DFT results

At the GGA-PBEsol level, In2GaAlS6 (space group P-6m2) shows a cell volume per atom of 20.6 A^3/atom.
At the CHGNet 0.3.0 (machine-learned potential) level, Ga1 In1 O3 (space group Cm) (uniaxial strain ∥ [001]: -1.6%) shows a cell volume per atom of 12.7 A^3/atom. Experiment gives unstrained Ga1 In1 O3 (P63/mmc) a volume of 11.42 Å³/atom (diffraction).
According to SevenNet-0 (machine-learned potential), Sr2PdO3 (space group Immm) has a cell volume per atom of 15.6 A^3/atom. Experiment gives it a volume of 15.05 Å³/atom (diffraction).
At the CHGNet 0.3.0 (machine-learned potential) level, B1 strontium monotelluride shows a cell volume per atom of 37.7 A^3/atom.
According to GGA-PBE, NbNiAl2 (space group I-4m2) (+3% biaxial strain in the (001) plane) has a cell volume per atom of 15.2 A^3/atom.
According to LDA, Mg1 O3 Zn2 (space group P3m1) has a cell volume per atom of 11.4 A^3/atom.
At the GGA-PBEsol level, Ba3 Hf1 O7 Sn1 (space group I4mm) shows a cell volume per atom of 15.5 A^3/atom.
At the r²SCAN level, NaLaHfSnO6 (space group I-4) (+0.8% uniaxial strain along [110]) shows a cell volume per atom of 13.1 A^3/atom.
According to CHGNet 0.3.0+D3(BJ) (machine-learned potential), Hf1 Pt1 S4 (space group P2/m) (+3% (100) biaxial strain) (remark: doubtful: it relaxed to a cell whose proportions differ from the given one's by over 8%) has a cell volume per atom of 19.6 A^3/atom.
According to MACE-MPA-0 (machine-learned potential), Ba1 O2 Pb1 S1 (space group P4/mmm) has a cell volume per atom of 20.5 A^3/atom.
At the rev-vdW-DF2 level, WMo3S3Te5 (space group Pm) (+1.6% biaxial strain in the (001) plane) shows a cell volume per atom of 23.5 A^3/atom.
According to optB88-vdW, Ni3Sn2Bi2 (space group C2/m) has a cell volume per atom of 20.2 A^3/atom.
According to PET-MAD-S 1.6 (machine-learned potential), Cd1 Mg3 S1 Te3 (space group Pmm2) has a cell volume per atom of 30.9 A^3/atom.
According to SevenNet-0 (machine-learned potential), Nb1 O6 Ta1 V1 (space group C2/m) has a cell volume per atom of 12.1 A^3/atom.
At the PET-OMat-S (machine-learned potential) level, TaC (tantalum(IV) carbide) (space group P63mc) shows a cell volume per atom of 14.1 A^3/atom. In the lab, TaC (Fm-3m) shows a volume of 11.04 Å³/atom (diffraction).
At the PET-OMat-S (machine-learned potential) level, cubic spinel cupric chromite (+1.5% (111) biaxial strain) shows a cell volume per atom of 11.0 A^3/atom. In experiments on unstrained CuCr2O4 (I41/amd), the volume is 10.10 Å³/atom (293 K, diffraction).
At the GGA-PBEsol level, Ir4SiGe3 (space group Pm) shows a cell volume per atom of 15.1 A^3/atom.
At the PET-OMat-S (machine-learned potential) level, Mo2 N3 Zr1 (space group P6322) (-1.2% (11-20) biaxial strain) shows a cell volume per atom of 10.7 A^3/atom.
At the MACE-MPA-0 (machine-learned potential) level, La1 Nb2 O8 Sc1 (space group I-4) (uniaxial strain ∥ [001]: +1.5%) shows a cell volume per atom of 13.1 A^3/atom.
At the GGA-PBEsol level, Pb4 Se5 Sn1 (space group I4/mmm) (+0.8% (001) biaxial strain) shows a cell volume per atom of 28.4 A^3/atom.
At the MACE-MPA-0 (machine-learned potential) level, Hf5 N6 Nb1 (space group C2/m) shows a cell volume per atom of 11.6 A^3/atom.
According to PET-OMat-S (machine-learned potential), Hf2 N3 Zr2 (space group R3m) has a cell volume per atom of 13.6 A^3/atom.
At the rev-vdW-DF2 level, Pd1 Pt1 Se4 (space group P21/c) shows a cell volume per atom of 22.2 A^3/atom.
According to r²SCAN, Al1 In7 P8 (space group P-42m) has a cell volume per atom of 25.0 A^3/atom.